[PBEsol] CaIrAs (P-6m2): lowest optical phonon at the zone centre (negative if imaginary) = 104.2 cm⁻¹
[HSE06] BaSrCa2Sb2O (I4mm), -3.6% biaxial strain in the (001) plane, other dimensions held: calculated smallest direct gap = 1.006 eV, energy relative to the unstrained cell = 31.58 meV/atom, mean in-plane stress, positive in tension = -5.257 GPa
[PET-OMAD-S (machine-learned potential)] SnGe5SiC (Pm): bulk modulus = 78 GPa
[HSE06] Heusler YPd2Sn: volume = 19.2 Å³/atom [experimental value: volume = 18.96 Å³/atom (diffraction)]
[PET-MAD-S 1.6 (machine-learned potential)] Hf2TiCN (R3m): formation energy = -1.28 eV/atom
[SevenNet-0 (machine-learned potential)] AgZnPO4 (I-4), -0.8% biaxial strain in the (001) plane: energy relative to the unstrained cell = 0.320 meV/atom, mean in-plane stress, positive in tension = -0.430 GPa
[r2SCAN] GaAlPN (Pmm2): volume = 15.1 Å³/atom
[HSE06] wurtzite CdTe (P63mc): volume = 35.4 Å³/atom [experimental value: CdTe (F-43m): volume = 34.01 Å³/atom (diffraction)]
[PET-MAD-S 1.6 (machine-learned potential)] Ra2LaMoO6 (Fm-3m), -1.5% (001) biaxial strain (remark: without LO-TO splitting): highest zone-center phonon = 713 cm-1
[MACE-MPA-0 (machine-learned potential)] YZr2N3 (I4/mmm): volume = 13.0 Å³/atom
[MACE-MPA-0 (machine-learned potential)] FeGa (P6/mmm): lowest optical phonon at the zone centre (negative if imaginary) = 107.5 cm⁻¹
[r2SCAN+D3(BJ)] monoclinic nitrogen dioxide, under an applied pressure of 6 GPa (remark: without LO-TO splitting): highest zone-center phonon = 1822 cm-1 [experimental value: NO2 (Im-3) at ambient pressure: highest zone-centre phonon = 1724 cm⁻¹ (Raman)]
[HLE17] InGa5Te3Se3 (Cm), +2% uniaxial strain along [010]: calculated band gap = 1.25 eV
[r2SCAN] MgPb5ZnTe7 (R3m), keeping the MgCd5ZnTe7 lattice: lowest optical phonon at the zone centre (negative if imaginary) = -39.14 cm⁻¹
[r2SCAN] ordered In0.5Al0.5N (R3m), -1.6% (10-10) biaxial strain: lowest optical phonon at the zone centre (negative if imaginary) = 141.4 cm⁻¹, mean lattice thermal conductivity at 300 K = 87.85 W/(m K), lattice thermal conductivity across the c axis at 300 K = 97.17 W/(m K), lattice thermal conductivity along the c axis at 300 K = 69.21 W/(m K), mean lattice thermal conductivity at 300 K with a single isotope of each element = 88.89 W/(m K)
[HSE06+D3(BJ)] TaWMo2S8 (P3m1), +0.5% (0001) biaxial strain: calculated band gap = 0.00 eV
[r2SCAN] Cs2PdH4 (P42/mnm), +3.6% uniaxial strain along [001], other dimensions held: lowest optical phonon at the zone centre (negative if imaginary) = 30.71 cm⁻¹, mean electronic relative permittivity = 2.728, long-wavelength refractive index (mean over directions) = 1.652, birefringence (extraordinary less ordinary index) = 0.018
[rVV10] P2Sb2S3 (R-3m): volume = 22.2 Å³/atom
[MACE-MPA-0 (machine-learned potential)] MgGa2Zn2 (I4/mmm): bulk modulus = 50 GPa
[OFR2] VZrS3Te (P3m1): density of states within about 0.2 eV of the Fermi level = 0.493 states/eV per atom, spin polarisation near the Fermi level = 70.30 %, largest spin moment on one atom = 1.395 μB
[PBEsol] TaVPt6 (Cmmm): lowest optical phonon at the zone centre (negative if imaginary) = 60.45 cm⁻¹
[PBEsol] HfTe (I41md): formation energy = -0.72 eV/atom
[optB86b-vdW] Au2TiAl (P4/mmm): volume = 16.5 Å³/atom
[r2SCAN-L] platinum digermanide (Pnnm): density of states within about 0.2 eV of the Fermi level = 0.381 states/eV per atom
[rVV10] Nb3Sn2S5Se5 (P3m1): calculated band gap = 0.00 eV
[HSE06] NaInS (Cmcm): formation energy = -0.84 eV/atom
[CHGNet 0.3.0 (machine-learned potential)] LiGaSeS (I2_12_12_1), ε_biax = +1.5% in the (001) plane, all other strains zero (remark: without LO-TO splitting): highest zone-center phonon = 278 cm-1
[sX-LDA] Ba4CoCuO6 (C2/m) (remark: doubtful): calculated band gap = 0.89 eV
[LDA] VPd2Au (P4/mmm): bulk modulus = 217 GPa
[evGW@r2SCAN] ScSiSe3 (R-3): calculated band gap = 2.98 eV
[HISS] CuAl (Pm-3m) (remark: without LO-TO splitting): highest zone-center phonon = 250 cm-1
[HSE06] BaSr2SnO (P4/mmm): shear modulus (Hill average) = 34.05 GPa, Young's modulus (Hill average) = 81.36 GPa, elastic constant C11 = 80.95 GPa, elastic constant C12 = 30.31 GPa, elastic constant C13 = 21.03 GPa, elastic constant C33 = 93.17 GPa